DFT results

[PBE] In2AuBi (F-43m), on the lattice of Li2AuBi: mean distance to the nearest neighbour = 2.944 Å, mean distance from the In site to its 8 nearest neighbours = 2.944 Å
[PBEsol] In2GaBi3 (C222), -0.8% biaxial strain in the (100) plane: density of states within about 0.4 eV of the Fermi level = 0.373 states/eV per atom, mean in-plane stress, positive in tension = -0.555 GPa
[PBEsol] MoS6TaW, 2D slab, strained +2.4% along both in-plane axes: lowest optical phonon at the zone centre (negative if imaginary) = 88.67 cm⁻¹
[PET-OMAD-S (machine-learned potential)] AuPtSn8 (C222), (010) biaxial strain, ε = -2.4%: energy relative to the unstrained cell = 8.969 meV/atom, mean in-plane stress, positive in tension = -2.600 GPa
[MACE-MPA-0 (machine-learned potential)] rocksalt sodium fluoride (Fm-3m), +1% [110] uniaxial strain: volume = 13.4 Å³/atom; vs expt.: unstrained NaF (Fm-3m): volume 12.44 Å³/atom (303 K, diffraction)
[PBEsol] CEuOSi (P3m1): formation energy = -0.35 eV/atom
[GW (G0W0 from PBEsol)] silver aluminum oxide (P63/mmc), (0001) biaxial strain, ε = +4.5%: calculated band gap = 2.84 eV; vs expt.: unstrained AgAlO2 (β, cristobalite type): band gap 2.95 eV
[GW (G0W0 from PBE)] ordered AlTe0.25Se0.25S0.5 (P3m1), (0001) biaxial strain, ε = +1%: calculated band gap = 1.53 eV
[r2SCAN] CGe4Si7 (Cm): mean distance from the C site to its 4 nearest neighbours = 2.089 Å
[LDA] iron monophosphide (Pnma), constrained to the FeAs lattice: net magnetic moment = 0.00 μB/atom
[PBE+U] Fe6GdMo2Os4 (Immm): volume = 14.9 Å³/atom
[PBE+D3(BJ)] ordered InSe0.5S0.5 (P-6m2): lowest optical phonon at the zone centre (negative if imaginary) = 20.76 cm⁻¹